Formula & Space group & Case & experimental value & Method & Result \\
\hline
zinc-blende cadmium monosulfide & - & ε_[001] = +1%, uniaxial & unstrained CdS (F-43m): volume = 24.81 Å³/atom (diffraction) & DFT (r2SCAN) & volume per atom 25.4 Å³/atom \\
intermetallic PdAu₅ & #65 & - & - & AM05 & volume per atom 16.7 Å³/atom \\
scandium aluminum oxide Sc₆Al₂O & #225 & - & - & rSCAN & volume per atom 19.1 Å³/atom \\
Nb3Mo3Al2 & R32 & - & - & DFT-PBEsol & E_f -0.23 eV per atom \\